Simulation summary

triclinic Cs2Bi2O5 (space group P1)
functional: PBEsol
remark: without LO-TO splitting
highest phonon wavenumber at q = 0 (without LO–TO splitting): 548 cm^-1

tetragonal MgCdTe2 (space group P-4m2)
functional: r2SCAN
frequency of the lowest Γ-point optical mode (negative values denote imaginary frequencies): 34.52 cm^-1
direction-averaged optical dielectric constant: 6.057
n_avg (long-wavelength limit, mean over directions): 2.461

monoclinic GeSi2 (space group P2/m)
functional: HSE06
calculated direct gap E_g,dir: 1.169 eV

orthorhombic Zn4SSe2Te (space group Amm2)
functional: MS0
remark: doubtful: it includes the strain energy of another functional's geometry
E_f: -0.62 eV per atom

MgAl2B2O7 (space group R32)
functional: PBEsol
elastic modulus C33: 205.7 GPa
elastic modulus C44: 15.69 GPa
polycrystalline Poisson's ratio ν (Hill average): 0.339

Cu, uniaxial strain ε = +1% along [001]
functional: HSE06
D(E) averaged from about 0.2 eV below to about 0.2 eV above E_F: 0.224 states/eV per atom
avg. Fermi velocity v_F: 14.53 10⁵ m/s

cubic TiS2 (space group Fd-3m), +6.75% shear, axes [110] and [001]
functional: BEEF-vdW
energy relative to the unstrained structure: 10.70 meV atom⁻¹
shear stress τ: 2.576 GPa

GaNbO4 (space group I-4m2)
functional: PBEsol
static k value: 27.9

monoclinic Cd3HgZn2Te6 (space group Cm), +1% biaxial strain parallel to (100)
functional: Stillinger-Weber (force field)
frequency of the lowest Γ-point optical mode (negative values denote imaginary frequencies): 44.00 cm^-1

orthorhombic V2MoO8 (space group Cmm2), -1% biaxial strain parallel to (001)
functional: HSE12
calculated direct gap E_g,dir: 3.183 eV

tetragonal AgHg2InS4 (space group I-42m)
functional: r2SCAN
mass per unit volume: 6.166 g cm⁻³
mean nearest-neighbor separation: 2.513 Å
lattice parameter a: 5.910 Å
lattice parameter c: 11.60 Å
⟨d⟩ from the Hg site to its 4 NNs: 2.570 Å

cubic IrGe (space group P213)
functional: HISS
D(E) averaged from about 0.2 eV below to about 0.2 eV above E_F: 0.084 states/eV per atom
G_VRH: 66.89 GPa
isotropic Young's modulus in the Voigt–Reuss–Hill (VRH) scheme: 184.6 GPa
elastic modulus C11: 348.1 GPa
elastic modulus C12: 209.6 GPa
elastic modulus C44: 65.38 GPa

tetragonal ZrAgGa2 (space group P4/mmm)
functional: r2SCAN
remark: without LO-TO splitting
highest phonon wavenumber at q = 0 (without LO–TO splitting): 222 cm^-1

rhombohedral Sb6O8S (space group R-3)
functional: PBEsol
bulk modulus: 33 GPa

cubic Li2AgSn (space group Fm-3m)
functional: LDA
E_f: -0.36 eV per atom

tau-MnAl, uniaxial strain ε = -0.5% along [100]
functional: HSE06
remark: doubtful; without LO-TO splitting
highest phonon wavenumber at q = 0 (without LO–TO splitting): 268 cm^-1

cubic PdNi (space group Pm-3m)
functional: r2SCAN
remark: without LO-TO splitting
highest phonon wavenumber at q = 0 (without LO–TO splitting): 211 cm^-1

orthorhombic Mg2La3Ga (space group Cmmm)
functional: PBEsol
remark: without LO-TO splitting
highest phonon wavenumber at q = 0 (without LO–TO splitting): 213 cm^-1

rhombohedral In4GaAsSb4 (space group R3m), pressure: 1.5 GPa
functional: PBEsol
atomic volume: 31.2 A^3/atom

Na2InAsI6 (space group R3)
functional: PBEsol
atomic volume: 37.7 A^3/atom

Cs2HfI6 (space group Fm-3m)
functional: HSE06+BSE
binding energy of the first direct exciton: 1.158 eV
lowest optically allowed excitonic transition energy: 2.452 eV

rhombohedral Ga5Al2P3Sb4 (space group R3m)
functional: HSE12s+SOC
calculated energy gap: 0.00 eV

tetragonal ZnGa2S4 (space group P-42m)
functional: MACE-MPA-0 (machine-learned potential)
frequency of the lowest Γ-point optical mode (negative values denote imaginary frequencies): 95.09 cm^-1

rhombohedral BaCaBiBr (space group R-3m)
functional: PBEsol
atomic volume: 38.2 A^3/atom

beta-ErH2 (space group Fm-3m), -1% biaxial strain in the (110) plane
functional: PBEsol
magnetic moment per atom: 0.82 μB per atom

FrK3Br4 (space group Cmmm), on the lattice of FrK3Cl4
functional: r2SCAN
remark: without LO-TO splitting
highest phonon wavenumber at q = 0 (without LO–TO splitting): 172 cm^-1

orthorhombic AuAg2 (space group Immm)
functional: PBEsol
D(E) averaged from about 0.2 eV below to about 0.2 eV above E_F: 0.251 states/eV per atom
avg. Fermi velocity v_F: 12.31 10⁵ m/s
G_VRH: 35.40 GPa
isotropic Young's modulus in the Voigt–Reuss–Hill (VRH) scheme: 97.78 GPa
polycrystalline Poisson's ratio ν (Hill average): 0.381
polycrystalline longitudinal elastic wave velocity v_l: 3.673 km/s

ZrCu2Ga (space group P4/mmm)
functional: r2SCAN
atomic volume: 15.4 A^3/atom

rhombohedral InTe (space group R3m), -1.5% biaxial strain parallel to (0001)
functional: r2SCAN+D3(BJ)
atomic volume: 35.3 A^3/atom
experiment: unstrained InTe (Fm-3m): volume = 29.22 Å³/atom (diffraction)

rhombohedral Ta4Mo (space group R-3m)
functional: PBEsol
room-temperature resistivity: 16.7 uOhm cm

orthorhombic Sr3Fe2O5 (space group Immm), pressure: 4 GPa
functional: PBEsol
D(E) averaged from about 0.2 eV below to about 0.2 eV above E_F: 0.461 states/eV per atom
spin polarisation near the Fermi level: -68.96 %
maximum local spin moment: 2.146 μ_B
experiment: Sr3Fe2O5 (Immm) at ambient pressure: ordered moment = 2.76 μB (for Fe, 1.4 K, neutron powder diffraction)

cubic CdSnF6 (space group Fm-3m)
functional: PET-MAD-S 1.6 (machine-learned potential)
atomic volume: 18.3 A^3/atom
experiment: CdSnF6 (R-3): volume = 15.06 Å³/atom (diffraction)